DFT results

Crystal	Space group	System	Theory	Result	measured
orthorhombic CaRuRh2B2	Cmmm, no. 65	-	GGA-PBEsol	density 7.96 g/cm³; states at Fermi level 0.42 per eV per atom	-
tetragonal CaAc2P2	P4/nmm, no. 129	-	r²SCAN	density 5.39 g/cm³; cohesive energy 4.57 eV/atom	-
rhombohedral GdBiO3	R-3, no. 148	-	HSE06	theoretical band gap 3.89 eV	GdBiO3 (fluorite-type cubic, Fm-3m): band gap = 2.25 eV (powder, UV-Vis diffuse reflectance)
rhombohedral Th2Fe17	R-3m, no. 166	-	r²SCAN	formation energy 0.01 eV per atom	-
triclinic Ca3MoO5	P1, no. 1	-	r2SCAN+U	largest atomic moment 1.05 μB	-
RbNbO(AsO4)Cl	P4/nmm	-	r²SCAN	formation energy -2.13 eV per atom	-
monoclinic K2S2O7	Cm, no. 8	-	GGA-PBE	density 1.91 g/cm³; cohesive energy 4.35 eV/atom	K2S2O7 (C2/c): density = 2.512 g/cm³ (298 K)
tetragonal CaSiN2	I-42d, no. 122	start: r²SCAN	GW (G0W0@r2SCAN)	theoretical band gap 6.15 eV	CaSiN2 (orthorhombic, Pbca): optical gap = 4.16 eV (approximate value, diffuse reflection spectrum)
CuPtF6	I4/m	-	r²SCAN	largest atomic moment 0.78 μB; magnetisation 0.10 T; lead of parallel spins over the best other order 1 meV per magnetic atom	-
monoclinic BaCu2TiSe4	P2/c, no. 13	-	r2SCAN, quasi-harmonic to first order	mean linear thermal expansion at 300 K by r2SCAN 15.8 10⁻⁶/K; mean linear thermal expansion from 300 to 1000 K by r2SCAN 16.2 10⁻⁶/K; mean Grüneisen parameter at 300 K by r2SCAN 1.18; thermal pressure coefficient at 300 K by r2SCAN 1.72 MPa/K	-
TcO3	P6/mmm	double counting: following, kelvin: 600	PBEsol+DMFT at 600 K	magnetic ions' share of the states at the poorer edge of the gap by DMFT, taken as 0 if there is no gap or a wide band sets it 0.0 %	-
tetragonal LuSeF	P4/nmm, no. 129	-	r²SCAN	density 8.99 g/cm³; energy above competing phases 77 meV/atom; cohesive energy 5.62 eV/atom	-